Computed values

Experiment gives Ga2GeNa2S6 (Fdd2) a = 12.405, b = 22.73, c = 7.274 Å (single crystal, 293 K, single-crystal X-ray diffraction, on the paper's own axes). Calculations on Ga<sub>2</sub>GeNa<sub>2</sub>S<sub>6</sub> (Fdd2) with r²SCAN+rVV10 yield an a of 12.592 Å, a lattice parameter b of 22.459 Å and a unit-cell edge length c of 7.210 Å.
In experiments on O8P2Sr3 (R-3m), a = 5.389, c = 19.79 Å (rhombohedral, hexagonal axes). With B3LYP, we obtain for α-O<sub>8</sub>P<sub>2</sub>Sr<sub>3</sub> (R-3m) an a of 5.467 Å and a unit-cell edge length c of 19.950 Å.
In the lab, CaBi2 (Cmcm) shows a = 4.697, b = 17.069, c = 4.613 Å (diffraction, on the paper's own axes). With r²SCAN+D3, we obtain for CaBi2 (Cmcm) an a of 4.723 Å, a lattice parameter b of 17.155 Å and a unit-cell edge length c of 4.496 Å.
Experiment gives K2Hg3Sn2S8 (Aea2) a = 19.563, b = 9.853, c = 8.467 Å (293 K, diffraction, on the paper's own axes). With vdW-DF-cx, we obtain for the potassium mercury tin sulfide K<sub>2</sub>Hg<sub>3</sub>Sn<sub>2</sub>S<sub>8</sub> (Aea2) an a of 19.601 Å, a lattice parameter b of 9.957 Å and a unit-cell edge length c of 8.334 Å.
In experiments on Br6Cs4Pb (R-3c), a = 13.73, c = 17.32 Å (diffraction). With GGA-PBE, we obtain for rhombohedral Br<sub>6</sub>Cs<sub>4</sub>Pb an a of 14.068 Å and a unit-cell edge length c of 17.565 Å.
Experimentally, Ge2Sr (P-3m1) has a = 4.104, c = 5.165 Å (experimental value quoted from Evers et al.). With vdW-DF-cx, we obtain for trigonal Ge<sub>2</sub>Sr an a of 4.118 Å and a unit-cell edge length c of 5.076 Å.
Measurements on AlFe3 (Fm-3m) find a = 5.79 Å (cF16). With B3LYP, we obtain for D03-ordered AlFe<sub>3</sub> an a of 5.901 Å.
In the lab, Cd12Ge17B8O58 (P-4) shows a = 14.928, c = 4.697 Å (293 K, diffraction). Calculations on Cd12Ge17B8O58 (P-4) with HSEsol yield an a of 14.842 Å and a unit-cell edge length c of 4.675 Å.
Measurements on AlSb (F-43m) find a = 6.136 Å (sphalerite, 298 K). Calculations on the aluminum antimonide AlSb with optB86b-vdW yield an a of 6.188 Å.
With HSE06 hybrid DFT, we obtain for H<sub>3</sub>O<sub>4</sub>P (P2<sub>1</sub>/c) an a of 5.927 Å, a lattice parameter b of 4.814 Å, a unit-cell edge length c of 12.470 Å and an interaxial angle β of 96.79 deg.
Calculations on AsK<sub>3</sub>S<sub>11</sub>Ta<sub>2</sub> (Cc) with rev-vdW-DF2 yield an a of 14.322 Å, a lattice parameter b of 12.410 Å, a unit-cell edge length c of 9.463 Å and an interaxial angle β of 100.14 deg.
As measured, LaO4V (P21/c) has b = 7.283 Å (powder XRD at ambient pressure, on the paper's own axes). Calculations on monoclinic LaO<sub>4</sub>V with BEEF-vdW yield an a of 6.806 Å, a lattice parameter b of 7.369 Å, a unit-cell edge length c of 8.504 Å and an interaxial angle β of 125.67 deg.
In experiments on LaAu (Pnma), a = 7.605 Å (single crystal, 295 K, single-crystal X-ray diffraction, on the paper's own axes). Calculations on LaAu intermetallic (Pnma) with HSE06+D3 yield an a of 7.480 Å, a lattice parameter b of 4.832 Å and a unit-cell edge length c of 5.775 Å.
As measured, I3Sb (R-3) has a = 7.466, c = 20.89 Å (BiI3 type, rhombohedral, hexagonal axes). With revPBE, we obtain for rhombohedral I<sub>3</sub>Sb (remark: it relaxed far from the starting structure) an a of 7.979 Å and a unit-cell edge length c of 28.602 Å.
With r²SCAN+D3, we obtain for LaAl intermetallic (Cmcm) an a of 9.422 Å, a lattice parameter b of 7.747 Å and a unit-cell edge length c of 5.708 Å.
In the lab, CaO5SiSn (C2/c) shows a = 6.668 Å (X-ray diffraction, on the paper's own axes). Calculations on malayaite (CaO<sub>5</sub>SiSn) with rev-vdW-DF2 yield an a of 6.705 Å, a lattice parameter b of 8.960 Å, a unit-cell edge length c of 7.176 Å and an interaxial angle β of 113.35 deg.
In experiments on CdCs2Ge3Se8 (P212121), a = 7.705, b = 12.682, c = 17.821 Å (293 K, diffraction, on the paper's own axes). Calculations on CdCs<sub>2</sub>Ge<sub>3</sub>Se<sub>8</sub> (P2<sub>1</sub>2<sub>1</sub>2<sub>1</sub>) with GGA-PBE yield an a of 7.891 Å, a lattice parameter b of 13.866 Å and a unit-cell edge length c of 18.115 Å.
Experimentally, BNi (Cmcm) has a = 2.925, b = 7.396, c = 2.966 Å (diffraction, on the paper's own axes). Calculations on CrB-type BNi with DFT-LDA yield an a of 2.863 Å, a lattice parameter b of 7.237 Å and a unit-cell edge length c of 2.946 Å.
When V6O13 (C2/m) is measured, a = 11.922, b = 3.68, c = 10.138 Å (on the paper's own axes). Calculations on the vanadium oxide V<sub>6</sub>O<sub>13</sub> (C2/m) with r²SCAN0 yield an a of 11.858 Å, a lattice parameter b of 3.630 Å, a unit-cell edge length c of 10.112 Å and an interaxial angle β of 100.92 deg.
In the lab, Zr5Pb3 (P63/mcm) shows a = 8.529, c = 5.852 Å (diffraction). With HSE06 hybrid DFT, we obtain for Zr5Pb3 (P63/mcm) an a of 8.590 Å and a unit-cell edge length c of 5.843 Å.
As measured, SiTh (Pnma) has a = 7.88, b = 4.15, c = 5.89 Å (diffraction, on the paper's own axes). Calculations on FeB-type SiTh with vdW-DF3-opt2 yield an a of 7.939 Å, a lattice parameter b of 4.119 Å and a unit-cell edge length c of 5.875 Å.
Experiment gives LaB4 (P4/mbm) a = 7.324, c = 4.181 Å (UB4 type, powder, 298 K, X-ray diffraction). Calculations on the lanthanum boride LaB<sub>4</sub> (P4/mbm) with r2SCAN meta-GGA yield an a of 7.321 Å and a unit-cell edge length c of 4.187 Å.
In experiments on Ni2Mo3O8 (P63mc), a = 5.757, c = 9.88 Å (300 K, powder diffraction). Calculations on the nickel molybdenum oxide Ni<sub>2</sub>Mo<sub>3</sub>O<sub>8</sub> (P6<sub>3</sub>mc) with GGA-PBEsol yield an a of 5.721 Å and a unit-cell edge length c of 9.681 Å.
Measurements on Pd2In3 (P-3m1) find a = 4.53, c = 5.5 Å (D5_13 type). With r2SCAN meta-GGA, we obtain for Pd<sub>2</sub>In<sub>3</sub> intermetallic (P-3m1) an a of 4.550 Å and a unit-cell edge length c of 5.574 Å.
Experimentally, K2Hg(CN)4 (Fd-3m) has a = 12.76 Å (spinel). Calculations on K2Hg(CN)4 (Fd-3m) with SCAN yield an a of 12.739 Å.
In the lab, MnI2 (P-3m1) shows a = 4.146, c = 6.829 Å (CdI2 type, 298 K). Calculations on the manganese iodide MnI<sub>2</sub> (P-3m1) with HSEsol yield an a of 4.105 Å and a unit-cell edge length c of 7.020 Å.
In the lab, LiB3O5 (Pna21) shows a = 8.439, b = 7.372, c = 5.195 Å (123 K, diffraction, on the paper's own axes). Calculations on LBO (LiB3O5) (Pna21) with PBE+D3 yield an a of 8.388 Å, a lattice parameter b of 7.360 Å and a unit-cell edge length c of 5.227 Å.
In the lab, Cs2O12TeW3 (P63) shows a = 7.328, c = 12.408 Å (296 K, diffraction). With HSE06+D3, we obtain for Cs<sub>2</sub>O<sub>12</sub>TeW<sub>3</sub> (P6<sub>3</sub>) an a of 7.292 Å and a unit-cell edge length c of 12.287 Å.
As measured, Cs2MgSn3Se8 (P212121) has a = 7.905, b = 12.766, c = 18.474 Å (293 K, diffraction, on the paper's own axes). With AM05, we obtain for the cesium magnesium tin selenide Cs<sub>2</sub>MgSn<sub>3</sub>Se<sub>8</sub> (P2<sub>1</sub>2<sub>1</sub>2<sub>1</sub>) an a of 7.993 Å, a lattice parameter b of 13.777 Å and a unit-cell edge length c of 18.587 Å.
As measured, BO3V (R-3c) has a = 4.573, c = 14.32 Å (diffraction). Calculations on calcite-type BO<sub>3</sub>V with DFT-LDA yield an a of 4.558 Å and a unit-cell edge length c of 14.166 Å.
In experiments on O4PbS (Pnma), a = 8.48 Å (synchrotron powder XRD, on the paper's own axes). Calculations on anglesite (O<sub>4</sub>PbS) with HSEsol yield an a of 8.400 Å, a lattice parameter b of 5.385 Å and a unit-cell edge length c of 6.940 Å.
Experiment gives NiP2 (C2/c) a = 6.374, b = 5.616, c = 5.629 Å (single crystal, 100 K, single-crystal X-ray diffraction, on the paper's own axes). Calculations on monoclinic NiP<sub>2</sub> with PBE+U yield an a of 6.560 Å, a lattice parameter b of 5.617 Å, a unit-cell edge length c of 5.649 Å and an interaxial angle β of 119.19 deg.